hexagonal Be₃MgO₄ (P6₃mc, #186)
functional: DFT-PBEsol
direction-averaged lattice contribution to the thermal conductivity at room temperature: 24.51 W m⁻¹ K⁻¹
κ_ph(300 K) perpendicular to the c axis: 18.45 W m⁻¹ K⁻¹
lattice thermal conductivity κ_L along c at room temperature: 36.65 W m⁻¹ K⁻¹
mean phonon thermal conductivity κ_ph at room temperature, excluding phonon-isotope scattering: 24.88 W m⁻¹ K⁻¹

half-Heusler TiCoSb (F-43m), -3% uniaxial strain along [110]
functional: PET-OMAD-S (machine-learned potential)
direction-averaged lattice contribution to the thermal conductivity at room temperature: 19.23 W m⁻¹ K⁻¹
mean phonon thermal conductivity κ_ph at room temperature, excluding phonon-isotope scattering: 19.59 W m⁻¹ K⁻¹
expt.: unstrained TiCoSb (F-43m): thermal conductivity 12 W/(m K) (300 K)

AlSiP (P3m1), -3% biaxial strain in the (0001) plane
functional: PET-MAD-S 1.6+D3(BJ) (machine-learned potential)
direction-averaged lattice contribution to the thermal conductivity at room temperature: 100.5 W m⁻¹ K⁻¹
κ_ph(300 K) perpendicular to the c axis: 103.3 W m⁻¹ K⁻¹
lattice thermal conductivity κ_L along c at room temperature: 94.93 W m⁻¹ K⁻¹
mean phonon thermal conductivity κ_ph at room temperature, excluding phonon-isotope scattering: 101.9 W m⁻¹ K⁻¹

4H-SiC, (112̄0)-plane biaxial strain: -1.5%
functional: PET-OMAD-S (machine-learned potential)
direction-averaged lattice contribution to the thermal conductivity at room temperature: 482.4 W m⁻¹ K⁻¹
κ_ph(300 K) perpendicular to the c axis: 519.9 W m⁻¹ K⁻¹
lattice thermal conductivity κ_L along c at room temperature: 407.2 W m⁻¹ K⁻¹
mean phonon thermal conductivity κ_ph at room temperature, excluding phonon-isotope scattering: 546.5 W m⁻¹ K⁻¹
expt.: SiC (4H, P63mc): thermal conductivity 4.8 W/(cm K) (single crystal, 5e+15 carriers per cm³, in the basal plane, 298 K, n-type, steady-state temperature difference); unstrained SiC (4H, P63mc): thermal conductivity 4.9 W/(cm K) (300 K), thermal conductivity 345 W/(m K) (single crystal, along c, 300 K, semi-insulating)

tetragonal SrBrCl (P4/nmm, #129), periodic 1/1 multilayer
functional: DFT-PBEsol
direction-averaged lattice contribution to the thermal conductivity at room temperature: 1.575 W m⁻¹ K⁻¹
κ_ph(300 K) perpendicular to the c axis: 1.647 W m⁻¹ K⁻¹
lattice thermal conductivity κ_L along c at room temperature: 1.430 W m⁻¹ K⁻¹
mean phonon thermal conductivity κ_ph at room temperature, excluding phonon-isotope scattering: 1.579 W m⁻¹ K⁻¹

trigonal Y₂O₂Se (P3̄m1, #164), ε_[112̄0] = -1%, uniaxial
functional: PET-OMAD-S (machine-learned potential)
direction-averaged lattice contribution to the thermal conductivity at room temperature: 14.71 W m⁻¹ K⁻¹
κ_ph(300 K) perpendicular to the c axis: 15.55 W m⁻¹ K⁻¹
lattice thermal conductivity κ_L along c at room temperature: 13.01 W m⁻¹ K⁻¹
mean phonon thermal conductivity κ_ph at room temperature, excluding phonon-isotope scattering: 15.25 W m⁻¹ K⁻¹

fluorite CdF2 (Fm-3m)
functional: DFT (r2SCAN)
remark: doubtful: two programs disagree under PBEsol
direction-averaged lattice contribution to the thermal conductivity at room temperature: 5.068 W m⁻¹ K⁻¹
mean phonon thermal conductivity κ_ph at room temperature, excluding phonon-isotope scattering: 5.086 W m⁻¹ K⁻¹
expt.: thermal conductivity 4.4 W/(m K) (300 K, steady-state longitudinal heat flow)

tetragonal GeO₂ (I4₁/amd, #141)
functional: DFT-PBEsol
direction-averaged lattice contribution to the thermal conductivity at room temperature: 30.44 W m⁻¹ K⁻¹
κ_ph(300 K) perpendicular to the c axis: 31.14 W m⁻¹ K⁻¹
lattice thermal conductivity κ_L along c at room temperature: 29.04 W m⁻¹ K⁻¹
mean phonon thermal conductivity κ_ph at room temperature, excluding phonon-isotope scattering: 31.35 W m⁻¹ K⁻¹
expt.: GeO2 (P42/mnm): thermal conductivity 52.9 W/(m K) (film, 1100 nm, along c, 300 K, time-domain thermoreflectance)